{"formula": "monoclinic Ca2Rh3P2", "sg": "C2/m, monoclinic", "xc": "r2SCAN", "volume [Å³ per atom]": 17.5}
{"formula": "CaFeO2Br", "sg": "C2/m", "xc": "r2SCAN+U", "volume [Å³ per atom]": 17.3}
{"formula": "monoclinic Ti8AlBi2", "sg": "C2/m, monoclinic", "xc": "r2SCAN", "volume [Å³ per atom]": 18.7}
{"formula": "rhombohedral Na2LiUCl6", "sg": "R3, rhombohedral", "xc": "r2SCAN+U", "volume [Å³ per atom]": 25.7}
{"formula": "orthorhombic NbNiPd", "sg": "Cmcm, orthorhombic", "xc": "r2SCAN", "volume [Å³ per atom]": 14.2}
{"formula": "tetragonal FeRh2", "sg": "I41/amd, tetragonal", "xc": "r2SCAN", "volume [Å³ per atom]": 13.4}
{"formula": "PaHTe2", "sg": "R3m", "xc": "r2SCAN+rVV10", "volume [Å³ per atom]": 25.4}
{"formula": "orthorhombic SrAuZn2In", "sg": "Imm2, orthorhombic", "xc": "r2SCAN", "volume [Å³ per atom]": 22.4}
{"formula": "C4H6K2MoO11", "sg": "P21", "xc": "r2SCAN+U+rVV10", "volume [Å³ per atom]": 11.5, "experiment": "volume = 12.15 Å³/atom (296 K, diffraction)"}
{"formula": "orthorhombic Ba6Cu2Al", "sg": "Immm, orthorhombic", "xc": "r2SCAN", "volume [Å³ per atom]": 41.4}
{"formula": "orthorhombic YNi6Pt6", "sg": "Immm, orthorhombic", "xc": "r2SCAN", "volume [Å³ per atom]": 14.1}
{"formula": "monoclinic PaH3F9", "sg": "Cc, monoclinic", "xc": "r2SCAN+rVV10", "volume [Å³ per atom]": 13.5}
{"formula": "rhombohedral Mg2In3VS8", "sg": "R-3m, rhombohedral", "xc": "r2SCAN", "volume [Å³ per atom]": 21.7}
{"formula": "rhombohedral Zn3FeCr8S16", "sg": "R3m, rhombohedral", "xc": "r2SCAN", "volume [Å³ per atom]": 17.8}
{"formula": "Cs4Au7Sn2", "sg": "R-3m", "xc": "r2SCAN", "volume [Å³ per atom]": 31.6, "experiment": "volume = 30.41 Å³/atom (diffraction)"}
{"formula": "tetragonal Cu2TaSe4", "sg": "P-42m, tetragonal", "xc": "r2SCAN+rVV10", "volume [Å³ per atom]": 24.1}
{"formula": "La6Co13Bi", "sg": "I4/mcm", "xc": "r2SCAN", "volume [Å³ per atom]": 19.2}
{"formula": "Ba2As3O6Br", "sg": "P21/m", "xc": "r2SCAN", "volume [Å³ per atom]": 20.5}
{"formula": "hexagonal FrNiCl3", "sg": "P63/mmc, hexagonal", "xc": "r2SCAN+U+rVV10", "volume [Å³ per atom]": 26.9}
{"formula": "tetragonal LiZn2InS4", "sg": "I-42m, tetragonal", "xc": "r2SCAN", "volume [Å³ per atom]": 21.0}
{"formula": "orthorhombic La3Pt3Zn", "sg": "Cmcm, orthorhombic", "xc": "r2SCAN", "volume [Å³ per atom]": 23.8}
{"formula": "cubic MnV4S8", "sg": "F-43m, cubic", "xc": "r2SCAN", "volume [Å³ per atom]": 18.3}
{"formula": "orthorhombic BaAuIn4", "sg": "Cmcm, orthorhombic", "xc": "r2SCAN", "volume [Å³ per atom]": 26.9}
{"formula": "tetragonal Cs2AmF8", "sg": "I4/mmm, tetragonal", "xc": "r2SCAN", "volume [Å³ per atom]": 25.1}
{"formula": "tetragonal Mg6MnVO8", "sg": "P4/mmm, tetragonal", "xc": "r2SCAN+U", "volume [Å³ per atom]": 9.7}
{"formula": "tetragonal Li2LaGdF8", "sg": "I-4, tetragonal", "xc": "r2SCAN", "volume [Å³ per atom]": 13.0}
{"formula": "Ca2ScMgO", "sg": "P4/mmm", "xc": "r2SCAN", "volume [Å³ per atom]": 22.7}
{"formula": "monoclinic Sr5Ni2Zn5", "sg": "C2/m, monoclinic", "xc": "r2SCAN", "volume [Å³ per atom]": 26.7}
{"formula": "rhombohedral Rb3La3NpO8", "sg": "R-3m, rhombohedral", "xc": "r2SCAN+U", "volume [Å³ per atom]": 20.7}
{"formula": "rhombohedral Sr2Pd6BP", "sg": "R-3m, rhombohedral", "xc": "r2SCAN", "volume [Å³ per atom]": 17.9}
{"formula": "orthorhombic Sc2MgCo2", "sg": "Immm, orthorhombic", "xc": "r2SCAN", "volume [Å³ per atom]": 17.0}
{"formula": "orthorhombic HfO2", "sg": "Pbca, orthorhombic", "xc": "r2SCAN", "volume [Å³ per atom]": 11.6, "experiment": "volume = 11.04 Å³/atom (diffraction)"}